* triclinic CdHg2O6Se (P-1, No. 2): r²SCAN+rVV10 E_f -0.82 eV per atom
* Hf2Zr3Se7Te3 (Cm): HSE06+D3(BJ) (remark: doubtful: it includes the strain energy of another functional's geometry) E_f -1.36 eV per atom
* orthorhombic Co3Fe2Mn (Cmmm, No. 65): DFT (r2SCAN) (remark: doubtful: it includes the strain energy of another functional's geometry) E_f -0.06 eV per atom
* monoclinic Sc4Se5Te (C2, No. 5): SevenNet-l3i5+D3(BJ) (machine-learned potential) E_f -1.61 eV per atom
* monoclinic Os3Pd4 (C2/m, No. 12): hybrid DFT (HSE06) E_f 0.22 eV per atom
* monoclinic Nb2S5SeW (Cm, No. 8): DFT (r2SCAN) (remark: doubtful: it includes the strain energy of another functional's geometry) E_f -1.07 eV per atom
* cubic AgCl6Cs2Pb (Fm-3m, No. 225): DFT-LDA E_f -1.53 eV per atom
* tetragonal Al3Fe2Ru (P4/mmm, No. 123): DFT (r2SCAN) (remark: doubtful: it includes the strain energy of another functional's geometry) E_f -0.33 eV per atom
* hexagonal C3GaNb4 (P63/mmc, No. 194): DFT (r2SCAN) E_f -0.70 eV per atom
* tetragonal AgBaMg (P4/nmm, No. 129): DFT (PBEsol) E_f -0.20 eV per atom
* monoclinic Mo2Nb2TaW4 (C2/m, No. 12): DFT (PBEsol) E_f -0.08 eV per atom
* tetragonal H4ISb (P4/nmm, No. 129): rev-vdW-DF2 E_f 0.14 eV per atom
* monoclinic BeSb2 (C2/c, No. 15): MACE-MPA-0 (machine-learned potential) E_f 0.07 eV per atom
* WCr5 (C2/m): vdW-DF-cx (remark: doubtful: it includes the strain energy of another functional's geometry) E_f 0.06 eV per atom
* monoclinic Cu2S5Sb2 (C2/m, No. 12): OFR2 (remark: doubtful: it includes the strain energy of another functional's geometry) E_f -0.22 eV per atom
* monoclinic Au3Cu7 (C2/m, No. 12): hybrid DFT (HSE06) (remark: doubtful: it includes the strain energy of another functional's geometry) E_f -0.06 eV per atom
* rhombohedral AgMg4PdPt2 (R-3m, No. 166): PET-OMat-S (machine-learned potential) E_f -0.68 eV per atom
* orthorhombic AuCZr2 (Cmcm, No. 63): DFT (r2SCAN) E_f -0.87 eV per atom
* lautite (CuAsS) (Pnma): hybrid DFT (HSE06) (remark: doubtful: it includes the strain energy of another functional's geometry) E_f -0.24 eV per atom [experiment: formation enthalpy -64.3 kJ/mol (at 298 K, by electromotive force measurements)]
* triclinic IrMgRuScZn2 (P1, No. 1): SOGGA (remark: doubtful: it includes the strain energy of another functional's geometry) E_f -0.29 eV per atom
* monoclinic CuO3PbSr (C2/c, No. 15): revTPSS (remark: doubtful: it includes the strain energy of another functional's geometry) E_f -1.47 eV per atom
* monoclinic Al8CuRh2 (C2/m, No. 12): OFR2 (remark: doubtful: it includes the strain energy of another functional's geometry) E_f -0.45 eV per atom
* rhombohedral Au4Br8Li3Na (R-3m, No. 166): DFT (PBEsol) E_f -0.84 eV per atom
* orthorhombic CaIrPtSn4Sr (Amm2, No. 38): WC (remark: doubtful: it includes the strain energy of another functional's geometry) E_f -0.69 eV per atom
* Cs2ZnSnSe4 (I-42m): DFT (PBEsol) E_f -0.83 eV per atom
* tetragonal Mg5Pd (P4/mmm, No. 123): r²SCAN+SOC (remark: doubtful: it includes the strain energy of another functional's geometry) E_f -0.24 eV per atom
* orthorhombic HfIn3Ti12 (Imm2, No. 44): PET-OMat-S (machine-learned potential) E_f -0.09 eV per atom
* tetragonal AlHf4P (I422, No. 97): DFT-LDA (remark: doubtful: it includes the strain energy of another functional's geometry) E_f -0.72 eV per atom
* orthorhombic Bi2MgSr2 (Cmc21, No. 36): DFT-LDA (remark: doubtful: it includes the strain energy of another functional's geometry) E_f -0.84 eV per atom
* Sr3Bi2 (R-3c): r²SCAN+SOC (remark: doubtful: it includes the strain energy of another functional's geometry) E_f -1.02 eV per atom
* tetragonal Cl5Cs2Ni (I4mm, No. 107): vdW-DF2 (remark: doubtful: it includes the strain energy of another functional's geometry) E_f -1.55 eV per atom
* cubic Hf4Ir4MoW3Zr4 (P-43m, No. 215): DFT (PBEsol) E_f -0.45 eV per atom